1. SrPtGa (space group #187): DFT-r2SCAN formation enthalpy -0.89 eV/atom
2. Nb6Mo2WPt3 (space group #71): SG4 formation enthalpy -0.20 eV/atom
3. Ti2W (space group #139), biaxially strained by -3% in the (001) plane: DFT-r2SCAN a-axis lattice constant 3.126 Å, cell parameter along the c axis 9.918 Å, theoretical density 9.578 g/cm³, average nearest-neighbor distance 2.680 Å, min. Ti–1NN distance 2.680 Å, maximum first-shell bond length around titanium 3.443 Å
4. AgGaS2 (space group P3m1): RPA@r²SCAN formation enthalpy -0.58 eV/atom [measured: AgGaS2 (I-42d): formation enthalpy = -302.8 kJ/mol (298 K, EMF)]
5. LuSc3GaN5 (space group #160): DFT (LDA) (remark: doubtful: it includes the strain energy of another functional's geometry) formation enthalpy -1.86 eV/atom
6. SrCa3Rh4Sn4 (space group #107): PBEsol+DMFT maximum long-time d-shell magnetic moment in the paramagnetic phase 0.082 μB, largest equal-time local magnetic moment of any d shell 1.125 μB, effective mass enhancement 1.069
7. Ca2Os2Ge2C (space group #12), shear strain of +2.4% between the [010] and [001] directions: DFT-r2SCAN (remark: without LO-TO splitting) top zone-centre optical mode 936 1/cm
8. ZrRuAu2 (space group #123): DFT-PBEsol mean atomic volume 16.5 Å³ per atom
9. Tl2HSeBr (space group #11): DFT-PBEsol directionally averaged hole effective mass (harmonic mean) 0.527 mₑ, highest zone-center phonon frequency of the computed cell 2206 1/cm
10. Nb2W3 (space group #166): DFT-HSE06 average DOS within approximately ±0.2 eV of the Fermi level 0.415 states/eV per atom, arithmetic mean of the Voigt and Reuss shear moduli 87.61 GPa, E_Hill 237.1 GPa, elastic modulus C11 381.4 GPa, elastic modulus C12 198.1 GPa, elastic modulus C13 228.5 GPa
11. Pb3Ge5 (space group Amm2): TPSS average DOS within approximately ±0.2 eV of the Fermi level 0.195 states/eV per atom
12. FeAl (space group Cmcm): PET-OMat-S (machine-learned potential) formation enthalpy -0.16 eV/atom [measured: FeAl (Pm-3m): formation enthalpy = -50 kJ/mol (thermochemical measurement)]
13. VPd3 (space group #221): r²SCAN+rVV10 (remark: not the ground state; doubtful) net spin moment 0.33 μ_B/atom
14. W2IrNi (space group #25), +3% strain along [100], no Poisson relaxation: r²SCAN+SOC average DOS within approximately ±0.2 eV of the Fermi level 0.645 states/eV per atom, mean Fermi speed 4.047 10⁵ m/s, E(ε) − E(0) 21.01 meV/atom, tension-positive uniaxial stress 15.15 GPa
15. ordered Cs0.5Na0.5S (space group #44): DFT-r2SCAN (remark: doubtful: two programs disagree under PBEsol) directionally averaged hole effective mass (harmonic mean) 2.131 mₑ
16. Sc3Pd2Ru (space group #123): DFT-PBEsol mean atomic volume 16.9 Å³ per atom
17. RbCaIrH6 (space group F-43m): r²SCAN+SOC calculated band gap 3.11 eV
18. Tl2CdSnTe3Se (space group #8): PET-MAD-S 1.6 (machine-learned potential) mean atomic volume 31.1 Å³ per atom
19. ordered Ga0.2Al0.8P (space group #119): DFT-PBEsol transverse elastic wave velocity in the polycrystal 4.166 km/s, Debye temperature from elastic constants 505.1 K
20. Ti2MoGa2 (space group #12): PET-MAD-S 1.6 (machine-learned potential) lowest optical-branch frequency at the BZ center (negative for an imaginary mode) 114.2 1/cm
21. FeCd2 (space group Cmcm): DFT (LDA) net spin moment 0.80 μ_B/atom
22. ZnLaPtAu (space group #160): BEEF-vdW formation enthalpy -0.79 eV/atom
23. wurtzite InAs (space group P63mc), -1% uniaxial strain along [11-20]: GFN1-xTB (tight binding) lowest optical-branch frequency at the BZ center (negative for an imaginary mode) 12.15 1/cm
24. W3VC2Si2 (space group P3m1), on the lattice of W3TiC2Si2: DFT-HSE06 average DOS within approximately ±0.2 eV of the Fermi level 0.415 states/eV per atom